{"formula": "scrutinyite-type tin dioxide", "case": "shear strain of +3.6% between the [010] and [100] directions", "xc": "DSH", "theoretical bandgap [eV]": 4.3, "expt.": "SnO2 (Pbcn): band gap = 3.74 eV (film, optical transmission)"}
{"formula": "Sr2AlNbO6", "sg": "Fm-3m", "xc": "GW (G0W0@HSE06)", "theoretical bandgap [eV]": 5.4}